DFT results

Crystal  Symmetry  Case  Theory  Remark  V/N [Å3/atom]  experiment
NaLiB$_2$F$_8$  Amm2, orthorhombic  +0.5% (010) biaxial strain  PET-MAD-S 1.6 (machine-learned potential)  -  11.0  -
K5AgSe3  P-62m  -  revPBE+D3(BJ)  -  34.3  -
Sr$_2$InTaO$_6$  C2/m, monoclinic  -  PBE  -  13.9  volume 13.61 Å³/atom (diffraction)
PtIrSi$_2$  Pmn2$_1$, orthorhombic  +2% (001) biaxial strain  PBEsol  -  14.8  -
TiCoNi$_2$Al$_2$  P3m1, trigonal  +3% (0001) biaxial strain  EAM (force field)  -  14.4  -
YTaO$_4$  P$\bar{4}$m2, tetragonal  -  r2SCAN+SOC  -  11.4  YTaO4 (P2/c): volume 12.25 Å³/atom (diffraction)
Ga$_3$In$_2$Sb$_5$  R3m, rhombohedral  -  PET-OMAD-S (machine-learned potential)  -  30.9  -
VWC  Pmn2$_1$, orthorhombic  -  PBE  -  11.8  -
CdMgS2  R3m  -  PBE  -  24.5  -
Bi$_4$S$_3$Te$_3$  Immm, orthorhombic  at a pressure of 2 GPa  PBE+D3(BJ)  -  27.2  -
Sc$_3$In$_2$N$_5$  R$\bar{3}$m, rhombohedral  +1.5% (0001) biaxial strain  PET-MAD-S 1.6 (machine-learned potential)  -  12.1  -
Ga$_2$SeS  P3m1, trigonal  +3% axial strain in the [1$\bar{1}$00] direction  SevenNet-l3i5+D3(BJ) (machine-learned potential)  -  23.3  -
Mg$_2$SnTiO$_6$  Pmm2, orthorhombic  -  MACE-MPA-0 (machine-learned potential)  -  13.8  -
cubic K2ReBr6  Fm-3m  +2% biaxial strain in the (111) plane  PBE  not the ground state  34.4  unstrained K2ReBr6 (Fm-3m): volume 31.65 Å³/atom (diffraction)
CSi$_5$N$_8$  R$\bar{3}$m, rhombohedral  -  GFN1-xTB (tight binding)  -  8.5  -
La$_2$NiO$_4$  Cmce, orthorhombic  -  PBE+U  -  13.9  volume 13.39 Å³/atom (diffraction)
NbMoCN  P3m1, trigonal  -  MACE-MPA-0 (machine-learned potential)  -  10.8  -
MnFeBr$_6$  R3, rhombohedral  +3.6% (0001) biaxial strain  rev-vdW-DF2  -  27.9  -
B2 RuAl  -  -1.5% (001) biaxial strain  CHGNet 0.3.0 (machine-learned potential)  -  13.3  unstrained RuAl (Pm-3m): volume 13.39 Å³/atom (diffraction)
TiNiCuZn  P4mm, tetragonal  -  MACE-MPA-0 (machine-learned potential)  -  13.4  -
AlGa$_3$O$_6$  R3, rhombohedral  -2% (0001) biaxial strain  PBE  -  9.5  -
CuVOTe  P4/nmm, tetragonal  +1% (001) biaxial strain  MACE-MPA-0 (machine-learned potential)  -  17.2  -
Tl2Ga2SeTe3  Fmm2  +2% biaxial strain in the (100) plane  PBE  -  32.4  -
fcc Co  -  -  PBEsol  -  10.4  volume 11.13 Å³/atom (diffraction)